Computed values

| formula | symmetry | system | functional | result | experiment |
|---|---|---|---|---|---|
| In2Na | P6_3/mmc | - | PBEsol | density 5.426 g/cm³; mean distance to the nearest neighbour 3.044 Å; lattice constant a 5.007 Å; lattice constant c 7.123 Å; mean distance from the Na site to its 14 nearest neighbours 3.422 Å | - |
| B4AsN3 | P-43m | - | PBEsol | density 4.325 g/cm³; mean distance to the nearest neighbour 1.688 Å; lattice constant a 3.947 Å; mean distance from N to its 4 nearest neighbours 1.661 Å; mean distance from As to its 4 nearest neighbours 1.877 Å | - |
| Ta3Sn | Pm-3n | - | PBEsol | density 15.07 g/cm³; mean distance to the nearest neighbour 2.709 Å; lattice constant a 5.263 Å; mean distance from the Sn site to its 12 nearest neighbours 2.942 Å | a = 5.28 Å (A15) |
| NaK7O4 | P-43m | - | PBEsol | density 2.436 g/cm³; mean distance to the nearest neighbour 2.692 Å; lattice constant a 6.264 Å; mean distance from Na to its 4 nearest neighbours 2.650 Å; mean distance from K to its 4 nearest neighbours 2.722 Å | - |
| Al3BAs4 | P-43m | - | PBEsol | density 3.983 g/cm³; mean distance to the nearest neighbour 2.262 Å; lattice constant a 5.465 Å; mean distance from Al to its 4 nearest neighbours 2.447 Å; mean distance from B to its 4 nearest neighbours 2.151 Å | - |
| cubic scandium mononitride | - | +1.6% uniaxial strain along [110] | PBEsol | density 4.353 g/cm³; mean distance to the nearest neighbour 2.225 Å; shortest distance from N to its first shell of neighbours 2.225 Å; longest distance from N to its first shell of neighbours 2.248 Å; mean transverse strain -0.293 % | unstrained ScN (cubic, Fm-3m): density = 4.21 g/cm³ (theoretical (fully dense) density) |
| AlB3N4 | P-43m | - | PBEsol | density 3.438 g/cm³; mean distance to the nearest neighbour 1.637 Å; lattice constant a 3.820 Å; mean distance from B to its 4 nearest neighbours 1.617 Å; mean distance from Al to its 4 nearest neighbours 1.779 Å | - |
| AgAl | P213 | - | PBEsol | density 6.840 g/cm³; mean distance to the nearest neighbour 2.644 Å; lattice constant a 5.078 Å; mean distance from the Ag site to its 13 nearest neighbours 2.910 Å | - |
| TiSiSe | P4/nmm | - | PBEsol | density 5.453 g/cm³; mean distance to the nearest neighbour 2.571 Å; lattice constant a 3.469 Å; lattice constant c 7.842 Å; mean distance from the Ti site to its 9 nearest neighbours 2.669 Å | - |
| Ge2Si | Fm-3m | - | PBEsol | density 5.024 g/cm³; mean distance to the nearest neighbour 2.650 Å; lattice constant a 6.120 Å; mean distance from the Ge site to its 10 nearest neighbours 2.896 Å | - |
| CuAl | P4/nmm | - | PBEsol | density 5.643 g/cm³; mean distance to the nearest neighbour 2.509 Å; lattice constant a 3.206 Å; lattice constant c 5.184 Å; mean distance from the Al site to its 14 nearest neighbours 2.793 Å | CuAl (body-centered orthorhombic): density = 5.13 g/cm³ |
| titanium monoselenide | P-6m2 | - | r2SCAN | density 6.159 g/cm³; mean distance to the nearest neighbour 2.598 Å; lattice constant a 3.418 Å; lattice constant c 3.380 Å; mean distance from the Se site to its 6 nearest neighbours 2.598 Å | - |
| Re | Im-3m | - | PBEsol | density 21.05 g/cm³; mean distance to the nearest neighbour 2.672 Å; lattice constant a 3.086 Å; shortest distance from Re to another atom 2.672 Å | Re (P63/mmc): density = 21.02 g/cm³ (at STP) |
| KTO | Pm-3m | -1.2% biaxial strain in the (001) plane | r2SCAN | density 7.114 g/cm³; mean distance to the nearest neighbour 2.144 Å; shortest distance from K to its first shell of neighbours 2.792 Å; longest distance from K to its first shell of neighbours 2.815 Å; strain normal to the (001) plane 0.448 % | unstrained KTaO3 (cubic perovskite, Pm-3m): density = 7.012 g/cm³ |
| rocksalt scandium antimonide | - | +1% biaxial strain in the (110) plane | PBEsol | density 5.597 g/cm³; mean distance to the nearest neighbour 2.905 Å; shortest distance from Sc to its first shell of neighbours 2.905 Å; longest distance from Sc to its first shell of neighbours 2.931 Å; strain normal to the (110) plane -0.791 % | - |
| SnPbCdSe3 | P3m1 | - | PBEsol | density 7.278 g/cm³; mean distance to the nearest neighbour 2.916 Å; lattice constant a 4.187 Å; lattice constant c 10.15 Å; mean distance from the Cd site to its 6 nearest neighbours 2.850 Å | - |
| GaBaGeH | P3m1 | - | r2SCAN | density 5.479 g/cm³; lattice constant a 4.327 Å; lattice constant c 5.248 Å; mean distance from the Ba site to its 3 nearest neighbours 2.581 Å | a = 4.334, c = 5.189 Å (diffraction) |
| Ir2CuAl | P3m1 | - | PBEsol | density 14.63 g/cm³; mean distance to the nearest neighbour 2.579 Å; lattice constant a 2.724 Å; lattice constant c 8.388 Å; mean distance from the Ir site to its 12 nearest neighbours 2.694 Å | - |
| beryllium telluride | F-43m | +1.6% biaxial strain in the (001) plane | PBEsol | density 5.052 g/cm³; mean distance to the nearest neighbour 2.444 Å; shortest distance from Te to its first shell of neighbours 2.444 Å; longest distance from Te to its first shell of neighbours 2.444 Å; strain normal to the (001) plane -1.306 % | unstrained BeTe (zincblende, F-43m): density = 5.09 g/cm³ (calculated density) |
| Sn3Ni4Hf4Ge | P-43m | - | PBEsol | density 10.72 g/cm³; mean distance to the nearest neighbour 2.570 Å; lattice constant a 5.975 Å; mean distance from Sn to its 4 nearest neighbours 2.605 Å; mean distance from Ge to its 4 nearest neighbours 2.535 Å | - |
| half-Heusler LiCdN | F-43m | - | PBEsol | density 5.923 g/cm³; mean distance to the nearest neighbour 2.299 Å; lattice constant a 5.308 Å; mean distance from the Cd site to its 4 nearest neighbours 2.299 Å | - |
| magnesium metagermanate | R-3c | - | PBEsol | density 4.443 g/cm³; mean distance to the nearest neighbour 1.791 Å; lattice constant a 5.128 Å; lattice constant c 14.27 Å; mean distance from the Ge site to its 3 nearest neighbours 1.719 Å | MgGeO3 (ilmenite, R-3): density = 4.97 g/cm³ |
| MgSrGe | P-6m2 | - | PBEsol | density 3.721 g/cm³; mean distance to the nearest neighbour 2.918 Å; lattice constant a 4.563 Å; lattice constant c 4.569 Å; mean distance from the Mg site to its 3 nearest neighbours 2.634 Å | - |
| B2 PdCu | Pm-3m | +1.5% biaxial strain in the (110) plane | PBEsol | density 10.69 g/cm³; mean distance to the nearest neighbour 2.555 Å; shortest distance from Cu to its first shell of neighbours 2.555 Å; longest distance from Cu to its first shell of neighbours 2.603 Å; strain normal to the (110) plane -1.309 % | - |